* tetragonal CaCu$_{2}$P$_{2}$ (100) surface (No. 129), 7.9 Å thick layer: DFT (r2SCAN) vacuum work function 4.3 eV
* stannite-type Cu2HgSnTe4, tungsten on the tin site, 1 of 4 replaced: DFT (r2SCAN) (remark: doubtful: the moment doesn't fit the electron count, so bands are partly filled on this k-mesh) net spin magnetisation per cell 1.778 Bohr magnetons, maximum site-projected spin moment 1.304 Bohr magnetons
* Sc5Pd2Au (I4/mcm), neutral Sc vacancy (12-fold site), 32-atom cell: r2SCAN+SOC density of electronic states g(E) within roughly 0.4 eV on either side of the Fermi level 1.021 states/eV per atom
* Sn4Ge3Si5 (Pm), neutral Si interstitial, 24-atom cell, from the pure elements: r2SCAN-L (remark: doubtful: it includes the strain energy of another functional's geometry) defect formation energy 3.0 eV
* tetragonal BaPdN (No. 131), O at the N position, 1 out of 8: rev-vdW-DF2 density of electronic states g(E) within roughly 0.4 eV on either side of the Fermi level 0.479 states/eV per atom
* tetragonal La$_{8}$Ge$_{5}$Bi (No. 82), neutral vacant Ge site (site 1 of 2), calculated in a cell of 28 atoms: TASK density of electronic states g(E) within roughly 0.4 eV on either side of the Fermi level 0.702 states/eV per atom
* Sn5SiN8 (Pm): MACE-MPA-0 (machine-learned potential) atomic volume 16 Å3/atom
* orthorhombic ZrNbFe$_{2}$AsP (No. 31): PET-OMat-S (machine-learned potential) polycrystalline transverse sound velocity 3.517 km/s, Debye temperature derived from elastic moduli 484.3 K
* monoclinic MnCu$_{2}$Zn$_{6}$ (010) surface (No. 12), 3.8 Å thick layer: HSE12 (remark: not the ground state) vacuum work function 4.0 eV
* orthorhombic MgZnTe$_{2}$ (No. 33): DFT (PBEsol) ΔH$_{f}$ -0.6 eV/atom
* orthorhombic Ti$_{2}$GaGe$_{3}$ (No. 38): DFT (r2SCAN) a 3.671 Å, b lattice parameter 3.660 Å, cell length c 14.17 Å
* tetragonal WPt$_{4}$Cu$_{3}$ (100) surface (No. 139), 5.8 Å thick layer: hybrid DFT (HSE06) calculated band-gap energy 0.0 eV
* trigonal BaZnOS (No. 156), N at the O position, 1 out of 9: DFT (r2SCAN) calculated maximum gap around the Fermi energy 1.494 eV, calculated E$_{LUMO}$ − E$_{HOMO}$ 0.000 eV [measured: undoped BaZnOS (Cmcm): band gap 3.9 eV (powder, diffuse reflectance)]
* triclinic Ca$_{2}$AlCrF$_{10}$ (No. 2): MS0 maximum site-projected spin moment 2.817 Bohr magnetons
* CsRb3Ba4As2Sb2 (I4mm): hybrid DFT (HSE06) ρ 3.814 g/cm³, average nearest-neighbor distance 3.405 Å, a 8.259 Å, cell length c 17.00 Å, mean Cs NN distance 3.609 Å, mean Rb NN distance 3.519 Å
* LaFe2Si, (11-20) film, about 8 Å thick (on the ordered crystal's own axes), with Os for the outermost Fe: hybrid DFT (HSE06) magnetic moment 0.7 μ_B/atom